Computed values

We ran r²SCAN on La2CoGe2 in C2/m and found that its elastic constant (C46) is -4.9 GPa.
When ZrTiZnIn in P4mm is calculated with r²SCAN, the states at the Fermi level per eV per atom of its element (Zr 4d) is 1.01, the states at the Fermi level per eV per atom of its element (Ti 3d) is 0.75, the states at the Fermi level per eV per atom of its element (Zn 3d) is 0.014, the states at the Fermi level per eV per atom of its element (In 5s) is 0.015 and the states at the Fermi level per eV per atom of its element (In 5p) is 0.15.
We ran r2SCAN+rVV10 on monoclinic C₁₆H₁₄N₂O₄Pb in C2/c and found that its electrons per atom (filled shells, Pb 6p) is 1.0, its band centre from the valence band top (filled shells, Pb 6p) is -3.17 eV, its electrons per atom (filled shells, C 2p) is 2.6, its band centre from the valence band top (filled shells, C 2p) is -5.39 eV, its electrons per atom (filled shells, O 2p) is 4.7 and its band centre from the valence band top (filled shells, O 2p) is -3.10 eV.
We ran r2SCAN+rVV10 on rhombohedral ordered LaAs₀.₅P₀.₅ in R3̄m and found that its shear modulus is 46.5 GPa, its Young's modulus is 115 GPa, its Poisson ratio is 0.24, its density is 5.58 g/cm³, its hydrostatic bulk modulus is 74.8 GPa and its universal anisotropy index is 0.70.
When FeSeBr7 (Pc) is measured, the volume is 34.04 Å³/atom (diffraction). When monoclinic FeSeBr₇ in Pc is calculated with r2SCAN+U+rVV10, the volume is 33.5 Å³/atom.
Measurements on Sr5Al2Sb6 (orthorhombic, Pnma) find a density of 4.83 g/cm³ (X-ray density). We ran r2SCAN+rVV10 on Sr5Al2Sb6 in Pbam and found that its energy above hull is 0.0 meV/atom, its cohesive energy is 3.61 eV/atom, its density is 4.80 g/cm³ and its formation energy with spin-orbit coupling is -0.993 eV/atom.
We ran r2SCAN+U on monoclinic Na₂PbNpBr₈ in P2/m and found that its other spins edge below the valence band top is 0.01 eV and its other spins edge above the conduction band bottom is 0.83 eV.
When Hf6InAl in P4/mmm is calculated with r²SCAN, the volume is 20.8 Å³/atom.